{"formula": "AlS", "sg": "R-3m", "case": "temperature: 300", "xc": "Boltzmann equation in r2SCAN+rVV10", "direction-averaged lattice contribution to the thermal conductivity at 300 K from Boltzmann transport theory at the r2SCAN level [W m-1 K-1]": 30.23, "minimum over directions of the lattice thermal conductivity (LTC) at 300 K using r²SCAN with a dispersion correction [W m-1 K-1]": 2.99, "highest-to-lowest directional ratio of lattice thermal conductivity κl at 300 K obtained by solving the BTE with r2SCAN force constants": 14.67, "r2SCAN+vdW average phonon linewidth-to-frequency ratio at 300 K [%]": 0.6, "coherence fraction κC/(κP + κC) at 300 K from r2SCAN BTE calculations [%]": 0.14}
{"formula": "BeSeO4 (beryllium selenate)", "sg": "P3_121, no. 152", "xc": "r2SCAN+rVV10", "phononic thermal conductivity κph parallel to the crystallographic a axis at 300 K from the BTE at the r2SCAN level [W m-1 K-1]": 5.15, "b-axis lattice thermal conductivity at 300 K from the Boltzmann transport equation with r2SCAN [W m-1 K-1]": 5.15, "c-axis κ_lat at 300 K from first-principles Boltzmann transport (r²SCAN) [W m-1 K-1]": 9.70, "thermal-conductivity-weighted median phonon mean free path at 300 K from r2SCAN BTE calculations [nm]": 52.7, "average lattice thermal conductivity κL at 300 K without isotope scattering (Boltzmann transport equation, r2SCAN) [W m-1 K-1]": 6.71, "four-phonon scattering fraction for heat-carrying modes at 300 K from the Boltzmann transport equation with r2SCAN [%]": 17.7}
{"formula": "hexagonal rhenium diboride", "case": "(10-10) surface plane", "xc": "r²SCAN", "electron work function [eV]": 4.74}
{"formula": "NaBa6In2O6", "sg": "I4/mmm, no. 139", "xc": "r²SCAN", "heat of formation [eV atom⁻¹]": -2.19}
{"formula": "Sc(OCN)(OH)2", "sg": "Ima2", "xc": "HSE", "heat of formation [eV atom⁻¹]": -1.55}
{"formula": "ScTi4N4", "sg": "I4/m", "case": "spin-orbit: if heavy", "xc": "r2SCAN with the coupling to phonons", "Sommerfeld coefficient γ (r2SCAN, SOC-corrected where applicable) [mJ/(mol K²)]": 9.02}
{"formula": "CuGaGeSiAsP3", "sg": "P1, no. 1", "xc": "an optimally tuned hybrid (PBE-based, with a spin-orbit correction)", "min. direct gap minus Eg (optimally tuned hybrid DFT) [eV]": 0.21}
{"formula": "GaAs (gallium arsenide)", "case": "temperature: 300, bands: hse06, carriers: electrons, doping: 18", "xc": "strained cells' stresses (r2SCAN)", "longitudinal modulus M passed to AMSET [GPa]": 136}
{"formula": "V3PtN", "sg": "Pm-3m, no. 221", "xc": "r²SCAN", "total solar absorptance of a smooth, flat surface [%]": 40, "daylight transmittance at a film thickness of 10 nm [%]": 18, "plasmonic figure of merit −ε′/ε″ at 633 nm": 0.04, "reflectivity at 633 nm [%]": 60, "imaginary part of the interband dielectric function averaged over 800–2500 nm": 46.8, "volume-normalized absorption cross-section of a small spherical particle in water, averaged over λ = 700–1350 nm [μm² per μm³]": 3.4}
{"formula": "HfNb5InSb", "sg": "Pmm2, no. 25", "xc": "GGA-PBEsol", "heat of formation [eV atom⁻¹]": -0.16}
{"formula": "La6TeO12", "sg": "R-3", "xc": "r²SCAN", "net magnetization [Bohr magnetons per atom]": 0.00}
{"formula": "TiTaMo", "sg": "C2/m, no. 12", "xc": "r2SCAN, from the Fermi surface", "mean plasma frequency [eV]": 4.08}
{"formula": "Ba3C6NF2", "sg": "R3m, no. 160", "xc": "r²SCAN", "V/N [Å³ per atom]": 16.3}
{"formula": "Pd2InSn", "sg": "Fm-3m, no. 225", "xc": "r²SCAN", "density ρ [g/cm3]": 10.37, "formation energy ΔEcp relative to the most competing phases [meV/atom]": 95, "atomisation energy per atom [eV atom⁻¹]": 3.91, "DOS(EF) [per eV per atom]": 0.29}
{"formula": "Sc3BeB5", "sg": "P-62m, no. 189", "xc": "r²SCAN", "density ρ [g/cm3]": 3.44, "formation energy ΔEcp relative to the most competing phases [meV/atom]": 59, "atomisation energy per atom [eV atom⁻¹]": 5.93, "DOS(EF) [per eV per atom]": 0.29}
{"formula": "KSe3", "sg": "C2/m, no. 12", "xc": "r²SCAN", "net magnetization [Bohr magnetons per atom]": 0.00}
{"formula": "HfTaPt4", "sg": "Amm2, no. 38", "xc": "r²SCAN", "net magnetization [Bohr magnetons per atom]": 0.00}
{"formula": "MgAl2SiN4", "sg": "I-42m, no. 121", "xc": "r²SCAN", "density ρ [g/cm3]": 3.22, "formation energy ΔEcp relative to the most competing phases [meV/atom]": 42, "atomisation energy per atom [eV atom⁻¹]": 5.55}
{"formula": "DyAgSe2", "sg": "I4_1md, no. 109", "xc": "HSE06 with spin-orbit coupling where it matters, averaged at 300 K, over all directions", "remark": "without spin-orbit coupling", "HSE06 mean hole effective mass mh* [m₀]": 0.41}
{"formula": "MgAl3GeN5", "sg": "Pmn21", "case": "(120) surface", "xc": "r²SCAN", "surface energy per unit area [J/m²]": 2.18}
{"formula": "LaTa3O9", "sg": "Pnma, no. 62", "xc": "r²SCAN", "V/N [Å³ per atom]": 12.2, "lab value": "volume = 12.11 Å³/atom (diffraction)"}
{"formula": "TaGeAs", "sg": "Pnma, no. 62", "xc": "r²SCAN", "density ρ [g/cm3]": 10.72, "formation energy ΔEcp relative to the most competing phases [meV/atom]": 79, "atomisation energy per atom [eV atom⁻¹]": 5.25, "DOS(EF) [per eV per atom]": 0.14}
{"formula": "WMoTe2S2", "sg": "Pmma, no. 51", "xc": "Boltzmann equation in r2SCAN+rVV10", "coherence fraction κC/(κP + κC) at 300 K from r2SCAN BTE calculations [%]": 0.00, "highest-to-lowest directional ratio of lattice thermal conductivity κl at 300 K obtained by solving the BTE with r2SCAN force constants": 16.99, "minimum over directions of the lattice thermal conductivity (LTC) at 300 K using r²SCAN with a dispersion correction [W m-1 K-1]": 2.38, "r2SCAN+vdW average phonon linewidth-to-frequency ratio at 300 K [%]": 0.3, "direction-averaged lattice contribution to the thermal conductivity at 300 K from Boltzmann transport theory at the r2SCAN level [W m-1 K-1]": 25.43}
{"formula": "CmVO4", "sg": "P21/c", "case": "temperature: 600", "xc": "Boltzmann equation in r2SCAN+U", "remark": "without scattering by spins", "average lattice thermal conductivity at 600 K (r2SCAN+U) [W m-1 K-1]": 1.38, "smallest principal value of the lattice thermal conductivity tensor at 600 K from the Boltzmann transport equation with r²SCAN+U [W m-1 K-1]": 1.29, "ratio of κph along the most conductive direction to that along the least conductive (600 K, Boltzmann equation, r²SCAN+U)": 1.19}